formula  symmetry  system  functional  remark  result  experimental value
Ti5Au2C3  R-3m  -  r²SCAN  -  V/N 13.1 Å³ per atom  -
In2SbAs  I-42d  -  r²SCAN+rVV10  without scattering by electrons  r2SCAN phonon thermal conductivity in the a direction at 300 K from Boltzmann transport theory 12.68 W/(m K); b-axis κl at T = 300 K obtained by solving the BTE with the r²SCAN functional 12.68 W/(m K); c-axis phonon thermal conductivity κph at T = 300 K (Boltzmann transport equation, r²SCAN meta-GGA) 12.13 W/(m K); mean κ_lat at 300 K with no phonon–isotope scattering (r2SCAN phonon BTE) 12.52 W/(m K); κL along the highest-κ direction at 300 K (r2SCAN, BTE) 12.68 W/(m K)  -
Pd  -  (211) surface  GGA-PBEsol  -  work function Φ 5.13 eV  Pd (Fm-3m): work function = 5.22 eV (polycrystal, photoelectric effect)
Ba3Zr2O7  I4/mmm  -  B3LYP  -  high-frequency dielectric constant 3.98; frequency of the lowest-lying optic mode at the zone centre 66 cm^-1; frequency of the highest optical mode at the Γ point (LO–TO splitting included) 664 cm^-1  -
CuNbO3  C2/m  -  HSE06  -  theoretical band gap Eg 2.21 eV  band gap = 2.0 eV
Y3ZnN  Pnma  -  r²SCAN  -  magnetization M 0.00 μB/atom  -
CuCdAlTe3  Cm  -  HSE06  -  theoretical band gap Eg 1.52 eV  -
Zr3S  Cmcm  -  r²SCAN, from the optical spectrum  -  intraband plasma frequency 2.62 eV  -
Zr6CoAs2  P-62m  -  r²SCAN  -  G 72 GPa; modulus of elasticity in tension 183 GPa  -
Cd2ScSbO6  P21/c  -  HSE06  -  theoretical band gap Eg 3.70 eV  -
Mg4VO5  C2/m  temperature: 300  Boltzmann equation in r²SCAN  without scattering by spins  average lattice thermal conductivity at 300 K from the Boltzmann transport equation with r2SCAN 27.11 W/(m K); lattice thermal conductivity along the least conductive direction at 300 K (r2SCAN) 20.93 W/(m K); κL,max/κL,min (r2SCAN, 300 K) 1.52  -
TaON  C2/m  -  r²SCAN  -  ion-clamped dielectric constant (r²SCAN) 6.72  -